Computed values

With HSE06, we obtain for pyrite-type NiSe₂ a local spin moment on Ni of 1.48 μB.
With B3LYP, we obtain for YGa₂ (P6/mmm) an a-axis lattice constant of 4.220 angstrom and a lattice parameter c of 4.220 angstrom. When it is measured, a = 4.211, c = 4.112 Å (diffraction).
With r²SCAN+rVV10, we obtain for TiS₃ (P2₁/m) (remark: the highest polar mode's) a zone-center transverse-optic mode frequency ωTO of 564 cm-1.
With PBEsol, we obtain for hambergite (Be₂(BO₃)(OH)) a calculated VBM–CBM gap of 5.9 eV.